Calculated properties

Compound; Symmetry; Functional; Atomic volume [Å³/atom]; experiment
rock-salt EuSe; -; r2SCAN+rVV10; 28.1; volume = 29.66 Å³/atom (diffraction)
Ti3Cd; Pm-3m; DFT-r2SCAN; 18.3; -
TiWC2; R-3m; r2SCAN+rVV10; 10.1; -
CaCd(CO3)2; R32; DFT-r2SCAN; 12.1; -